Simulation summary

Ba2ZnSn7 in P-4m2 by r2SCAN meta-GGA => volume per atom 31.3 Å3/atom
Ru1 Ta1 in Cmmm, orthorhombic by r2SCAN meta-GGA => volume per atom 15.7 Å3/atom; vs experimental value: Ru1 Ta1 (P4/mmm): volume 15.96 Å³/atom (diffraction)
Cs3 I8 K4 Rb1 in R-3m, rhombohedral by r2SCAN+rVV10 => volume per atom 48.5 Å3/atom
Ca3 Ga8 In3 in Immm, orthorhombic by r2SCAN meta-GGA => volume per atom 21.6 Å3/atom
In3 Sc4 Si1 in Pmm2, orthorhombic by r2SCAN meta-GGA => volume per atom 22.7 Å3/atom
O6 Sc1 Ta2 in P321, trigonal by r2SCAN meta-GGA => volume per atom 11.5 Å3/atom
In1 Nb1 Ni2 in Fm-3m, cubic by r2SCAN meta-GGA => volume per atom 14.5 Å3/atom
Cs2 O8 P2 U1 in P-3m1, trigonal by r2SCAN+U => volume per atom 20.5 Å3/atom
Y6AsS5 in C2/m by r2SCAN meta-GGA => volume per atom 21.7 Å3/atom
Cs2 F8 Hg3 in C2/m, monoclinic by r2SCAN meta-GGA => volume per atom 22.1 Å3/atom
Fe8 Ga1 Zr3 in R3m, rhombohedral by r2SCAN meta-GGA => volume per atom 14.3 Å3/atom
Fr4Pa3Si4O17 in C2/m by r2SCAN meta-GGA => volume per atom 18.4 Å3/atom
Fe4 Ge2 Sc1 in P4<sub>2</sub>/mnm, tetragonal by r2SCAN meta-GGA => volume per atom 14.2 Å3/atom
BaIrBi3 in Pmn21 by r2SCAN+rVV10 => volume per atom 30.0 Å3/atom
Cr5 Na1 Se8 in C2/m, monoclinic by r2SCAN meta-GGA => volume per atom 21.5 Å3/atom
CsCuBr<sub>3</sub> (cesium tribromocuprate(II)) in C222<sub>1</sub>, orthorhombic by r2SCAN+U+rVV10 => volume per atom 30.0 Å3/atom; vs experimental value: volume 30.98 Å³/atom (diffraction)
Ag1 Au4 In1 Mg2 in R-3m, rhombohedral by r2SCAN meta-GGA => volume per atom 18.0 Å3/atom
F6 Fr2 Mo1 Na1 in Fm-3m, cubic by r2SCAN+U => volume per atom 18.1 Å3/atom
C<sub>10</sub>H<sub>13</sub>N<sub>3</sub>O<sub>7</sub> in P2<sub>1</sub>, monoclinic by r2SCAN+rVV10 => volume per atom 9.7 Å3/atom
Cu2 La3 Sn4 in C2/m, monoclinic by r2SCAN meta-GGA => volume per atom 26.0 Å3/atom
Al4 Ba3 Cu4 in I-43m, cubic by r2SCAN meta-GGA => volume per atom 23.4 Å3/atom
TlMn(SeO4)2 in C2/m by r2SCAN meta-GGA => volume per atom 15.9 Å3/atom
O6 Pu1 Sb1 Tl1 in Cm, monoclinic by r2SCAN meta-GGA => volume per atom 17.3 Å3/atom
Ce1 Cl6 Na1 Pu1 in P4<sub>2</sub>nm, tetragonal by r2SCAN+U => volume per atom 31.3 Å3/atom
In2 Po4 Ra1 in I422, tetragonal by r2SCAN+rVV10 => volume per atom 41.2 Å3/atom
F6 Na1 Si1 Tl1 in P312, trigonal by r2SCAN meta-GGA => volume per atom 16.4 Å3/atom
Ga3 Sr2 Zn1 in Cm, monoclinic by r2SCAN meta-GGA => volume per atom 23.4 Å3/atom
Ge4 La3 Zn4 in C2/m, monoclinic by r2SCAN meta-GGA => volume per atom 21.5 Å3/atom
Ag2 La2 Zn15 in R-3m, rhombohedral by r2SCAN meta-GGA => volume per atom 16.6 Å3/atom
CdS (cadmium monosulfide) in I4/m, tetragonal by r2SCAN+rVV10 => volume per atom 29.8 Å3/atom; vs experimental value: CdS (F-43m): volume 24.81 Å³/atom (diffraction)
TbRuSi in Pnma by r2SCAN meta-GGA => volume per atom 17.9 Å3/atom
Br6 Ca1 Cs1 Np1 in P-31c, trigonal by r2SCAN+rVV10 => volume per atom 40.9 Å3/atom